Calculated properties

Formula & Space group & System & Functional & Result & experiment \\
\hline
half-Heusler ZrPtSn & - & - & HSE06, with r2SCAN's spin-orbit correction & calculated energy gap of the cell's light-absorbing material 1.18 eV & - \\
Ba1 Se3 Si1 & C2/m & - & r2SCAN+rVV10 & volume 28 Å^3/atom & - \\
Rh5 Y1 & P6/mmm & compare: mixture & PBEsol against the same mixture relaxed again & PBEsol decomposition energy ΔE$_{decomp}$ (compound minus competing-phase mixture) 101 meV/atom & - \\
Ag4 Au7 Pd1 & P$\bar{1}$ & - & r2SCAN & bulk modulus K 139 GPa & - \\
Ca(OH)2 & P21/c & - & r2SCAN+rVV10 & volume 9 Å^3/atom & Ca(OH)2 (P-3m1): volume = 11.04 Å³/atom (diffraction) \\
K1 O4 Re1 & P2$_{1}$/c & - & r2SCAN+rVV10 & density 4.64 g/cm^3; energy relative to competing phases 39 meV/atom; cohesive energy (E$_{coh}$) 5.41 eV atom⁻¹ & K1 O4 Re1 (tetragonal, I41/a): density = 4.68 g/cm³ \\
Co1 Fe1 & Fd$\bar{3}$m & - & r2SCAN & density 8.40 g/cm^3; energy relative to competing phases 120 meV/atom; cohesive energy (E$_{coh}$) 4.79 eV atom⁻¹; total density of states (TDOS) at E$_{F}$ 0.64 per eV per atom & Co1 Fe1 (phase not stated): density = 8031 kg/m³ \\
BaSrMo2O6 & Fm-3m & (211) surface & r2SCAN & surface formation energy 1.4 J/m² & - \\
Cr2 Ga6 Zr3 & Pmmn & (011) surface & r2SCAN & E$_{vac}$ − E$_{F}$ 4.3 eV & - \\
Gd3SbO3 & C2/m & - & HSE06 & calculated min. direct gap 1.21 eV & - \\
Al2 Ge2 O7 & C2/c & - & HSE06 & calculated E$_{g}$ 5.6 eV & - \\
Mo1 O3 & R3m & - & r2SCAN & bulk modulus K 115 GPa & - \\
η-Hf$_{3}$N$_{2}$ & - & - & r2SCAN & density 13.50 g/cm^3; energy relative to competing phases -28 meV/atom; cohesive energy (E$_{coh}$) 7.34 eV atom⁻¹; total density of states (TDOS) at E$_{F}$ 0.25 per eV per atom & - \\
Sb1 Se1 Zr1 & Immm & - & HSE06+D3 & HSE06 bulk modulus 99 GPa; modulus of rigidity from HSE06 63 GPa; HSE06 Young's modulus 156 GPa; B/G 1.56; minimum single-crystal shear modulus G$_{min}$ 39.7 GPa & - \\
Ca1 O4 Ti2 & Cmcm & (110) surface & PBEsol & E$_{vac}$ − E$_{F}$ 2.3 eV & - \\
Ba1 Ca1 Mg1 P2 & P3m1 & - & r2SCAN & magnetic moment 0.0 μB per atom & - \\